Computed values

Al1 Ni1 W1 in Cmmm by PET-OMat-S (machine-learned potential) (remark: doubtful: it relaxed to a cell whose proportions differ from the given one's by over 8%) => V/N 13.8 Å³ per atom
P2 Sn1 Zn1 in Fdd2 by DFT-PBEsol => V/N 22.3 Å³ per atom
Ni5 Ta1 in Cmmm by DFT-PBEsol => V/N 11.4 Å³ per atom
Co1 Fe4 Mn3 in Pmm2 by MEAM (force field) => V/N 11.9 Å³ per atom
I1 Si2 Te2 in P-1 by rVV10 => V/N 35.7 Å³ per atom
Al2SeSTe in Cc by MS0 => V/N 27.7 Å³ per atom
Ga1 Mg2 Y3 in C2/m by DFT-r2SCAN => V/N 25.6 Å³ per atom
ScHfIr2 in Immm by MACE-MPA-0 (machine-learned potential) (remark: doubtful: it relaxed to a cell whose proportions differ from the given one's by over 8%) => V/N 17.3 Å³ per atom
B1 Ba1 F5 in Pmn21 by DFT-r2SCAN => V/N 13.6 Å³ per atom
La4 S2 Sb1 Se1 in Pmmm by DFT-r2SCAN => V/N 28.8 Å³ per atom
Cu1 Mg1 P1 in P63mc by r2SCAN+rVV10 => V/N 14.7 Å³ per atom
Al8 Hf1 Ir1 Ti1 in I4/mmm by DFT-PBEsol => V/N 16.3 Å³ per atom
P2 Sb2 Sc1 Zr3 in Cm by DFT-r2SCAN => V/N 21.4 Å³ per atom
PbFCl-type BaFI by DFT-PBEsol => V/N 28.0 Å³ per atom [experimental value: volume = 28.74 Å³/atom (diffraction)]
Ca1 N2 Sr1 Zn1 in I4mm by AM05 => V/N 17.4 Å³ per atom
Lu4SeS3 in Pm-3m by DFT-r2SCAN => V/N 20.0 Å³ per atom